DFT results

RhCo [P-6m2] / PBEsol / total magnetic moment per atom: 1.2 μB per atom
orthorhombic FePdNi [Imm2, No. 44] / PBEsol / total magnetic moment per atom: 1.2 μB per atom
orthorhombic Fe4SeTe3 [Amm2, No. 38], 2D slab, 2 monolayers / PBE+D3(BJ) / total magnetic moment per atom: 1.0 μB per atom
CoCu2, (0001) film, about 13 Å thick ({111} on the underlying cubic axes), with Au for the outermost Cu / LDA / total magnetic moment per atom: 0.5 μB per atom
full-Heusler Co2ZrGa [Fm-3m], (110) surface, 8.5 Å film / PBEsol / total magnetic moment per atom: 0.0 μB per atom
cubic MnNi2In [Fm-3m, No. 225] / PBEsol / total magnetic moment per atom: 1.1 μB per atom; vs measured: saturation moment per atom = 1.143 μB (low-temperature magnetization)
beta-manganese dioxide [P42/mnm, No. 136] / PW91 (remark: not the ground state) / total magnetic moment per atom: 1.0 μB per atom
Co, (111) film, about 10 Å thick, with Cu for the outermost Co / PBE / total magnetic moment per atom: 0.9 μB per atom
Pd2Ni3 [Immm], (001) surface, 19.9 Å film / PBEsol / total magnetic moment per atom: 0.6 μB per atom
MnCoSi [Pnma], (100) surface, 11.2 Å film / LDA / total magnetic moment per atom: 1.1 μB per atom
L12 Fe3Ni [Pm-3m, No. 221], (111) face, d_slab = 4.0 Å / LDA / total magnetic moment per atom: 2.2 μB per atom
triclinic TiVP4O14 [P1, No. 1] / HSE03 / total magnetic moment per atom: 0.1 μB per atom
orthorhombic NbMnB2 [Amm2, No. 38] / PBE / total magnetic moment per atom: 0.5 μB per atom
orthorhombic Mn2FeSn [Ama2, No. 40], (100) face, d_slab = 4.2 Å / PBEsol / total magnetic moment per atom: 2.3 μB per atom
L21 VCo2Sn / PBEsol (remark: doubtful: the smearing may have much effect on the result) / total magnetic moment per atom: 0.7 μB per atom; vs measured: saturation moment per atom = 0.302 μB (L2_1 Heusler)
hexagonal MnNiAl [P63/mmc, No. 194], (11-20) face, d_slab = 8.3 Å / PBE / total magnetic moment per atom: 1.1 μB per atom
CaGe, (001) film, about 8 Å thick, with Gd for the outermost Ca / LDA / total magnetic moment per atom: 1.7 μB per atom
monoclinic IrCo2 [C2/c, No. 15], (001) face, d_slab = 8.3 Å / PBE / total magnetic moment per atom: 1.3 μB per atom
monoclinic CoCu [C2/m, No. 12], (100) face, d_slab = 12.1 Å / AM05 / total magnetic moment per atom: 0.8 μB per atom
CsCl-type NiMn / PBE / total magnetic moment per atom: 2.2 μB per atom
tetragonal CrS2 (chromium disulfide) [I-42d, No. 122], (110) face, d_slab = 9.0 Å / vdW-DF-cx / total magnetic moment per atom: 0.7 μB per atom
orthorhombic VGeO4 [Cmmm, No. 65] / PBE / total magnetic moment per atom: 0.2 μB per atom
Fe2RhCo [P4/mmm], (110) surface, 8.2 Å film / PW91 / total magnetic moment per atom: 2.2 μB per atom
Li4Mn3FeAs4O16 [Pm] / r2SCAN (remark: not the ground state) / total magnetic moment per atom: 0.7 μB per atom